First-principles data

HSE06@PBE predicts that rhombohedral magnesium germanium nitride (MgGeN2) (R-3m, #166) (+0.5% [11-20] uniaxial strain) has a theoretical smallest direct gap of 4.086 eV. When MgGeN2 (Pna21) is measured, the band gap is 4.28 eV (film, optical transmittance).
HISS predicts that monoclinic MgPb2SnS4 (P2/m, #10) (+2.4% [100] uniaxial strain, lateral dimensions fixed) has a theoretical smallest direct gap of 0.417 eV.
HSE06 gives rhombohedral ordered In0.25Ga0.75P0.25As0.75 (R3m, #160) a theoretical smallest direct gap of 0.882 eV.
LAK predicts that Al4NAs2Sb (I-4) has a theoretical smallest direct gap of 0.896 eV.
DD-r2SCANH predicts that trigonal CsKNaSb (P-3m1, #164) (-4.5% [11-20] uniaxial strain) has a theoretical smallest direct gap of 1.348 eV.
HSEsol gives tetragonal BaO2 (I4/mmm) (-4.5% biaxial strain in the (110) plane) a theoretical smallest direct gap of 3.559 eV.
rev-vdW-DF2 gives monoclinic SiAs (C2/m) (at 3 GPa) a theoretical smallest direct gap of 0.686 eV. When SiAs (C2/m) at ambient pressure is measured, the band gap is 1.45 eV (powder, diffuse reflectance).
HSE06 predicts that rhombohedral CoIr3Sb4Te4 (R3, #146) ((0001) plane strained biaxially by +2.4%, remaining dimensions unchanged) has a theoretical smallest direct gap of 1.387 eV, an energy relative to the unstrained cell of 21.96 meV/atom and a mean in-plane stress, positive in tension of 6.402 GPa.
r2SCAN+D4 gives monoclinic ordered Ba0.5Sr0.25Ca0.25CO3 (Pm, #6) a theoretical smallest direct gap of 5.431 eV.
HISS gives monoclinic Cu2HgIn2Se3S2 (Cm, #8) a theoretical smallest direct gap of 1.195 eV.
PBEsol predicts that rhombohedral Sr3Sb2O8 (R-3m, #166) has a theoretical smallest direct gap of 2.655 eV.
HSE06 gives rhombohedral Sc3AlO6 (R-3, #148) a theoretical smallest direct gap of 6.339 eV.
HSE06 predicts that monoclinic Cs2Cd2SnTe4 (C2/m, #12) has a theoretical smallest direct gap of 1.823 eV.
TASK predicts that tetragonal BeZn3S4 (I-42m, #121) has a theoretical smallest direct gap of 4.497 eV.
MS2 gives InAl2BN4 (P-42m) (+3% biaxial strain in the (001) plane) a theoretical smallest direct gap of 1.854 eV.
LDA (VWN) gives Sc2S3 (C2/m) (-2.25% uniaxial strain along [010], other dimensions held) a theoretical smallest direct gap of 1.151 eV. Experiment gives unstrained Sc2S3 (Fddd) a band gap of 2.8 eV.
r2SCAN+D3(BJ)-ATM predicts that HfTiGe2O8 (I-4) (at 4 GPa) has a theoretical smallest direct gap of 3.093 eV.
MS-B86bl gives trigonal MgZn2O3 (P3m1, #156) a theoretical smallest direct gap of 1.389 eV. When MgZn2O3 (alloy, P63mc) is measured, the band gap is 3.99 eV (film, optical transmission).
HISS predicts that tetragonal ordered HgS0.25Se0.5Te0.25 (I-42m, #121) has a theoretical smallest direct gap of 0.207 eV.
HSE06+D3(BJ) gives 3R-WS2 (R3m) (+2.4% biaxial strain in the (0001) plane) a theoretical smallest direct gap of 1.995 eV. When unstrained WS2 (3R, R3m) is measured, the smallest direct gap is 2.06 eV (77 K, A exciton transition energy, exciton binding not added).
LDA predicts that tetragonal In2CdF4 (I4/mmm, #139) (+3.6% equibiaxial strain in (001)) has a theoretical smallest direct gap of 1.258 eV.
HSE06 predicts that orthorhombic Mg6CdO7 (Immm, #71) has a theoretical smallest direct gap of 4.730 eV.
GW (G0W0 from PBEsol) predicts that tetragonal vanadium pentafluoride (VF5) (P4/n, #85) (P = 3 GPa) has a theoretical smallest direct gap of 7.273 eV.
DD-RSH-CAM predicts that Ba2CdF6 (P-3m1) has a theoretical smallest direct gap of 10.75 eV.
HSE06 gives rhombohedral Lu2OSeF2 (R-3m, #166) (at the lattice parameters of La2OSeF2) a theoretical smallest direct gap of 2.609 eV.
r2SCAN0+SOC predicts that rhombohedral Mg3Cd4S5Se2 (R3m, #160) has a theoretical smallest direct gap of 3.489 eV.
r2SCAN gives monoclinic Ca4Sn2SeO7 (Pm, #6) a theoretical smallest direct gap of 0.844 eV.
PBEsol predicts that tetragonal Ba5Bi2OSe (P4/mmm, #123) has a theoretical smallest direct gap of 0.411 eV.
TM gives YRhTe (F-43m) a theoretical smallest direct gap of 0.544 eV.
HSE06 gives Pb3Sn2S2Se3 (R3m) (-1.5% biaxial strain in the (11-20) plane, other dimensions held) (remark: doubtful: the gap is so narrow that the bands may be crossed or inverted) a theoretical smallest direct gap of 0.206 eV.
HSE06+D3(BJ) gives GeAsSe (Pnna) (+1.5% biaxial strain in the (001) plane) a theoretical smallest direct gap of 2.287 eV.
r2SCAN gives MgMoN2 (P63/mmc) a theoretical smallest direct gap of 1.772 eV.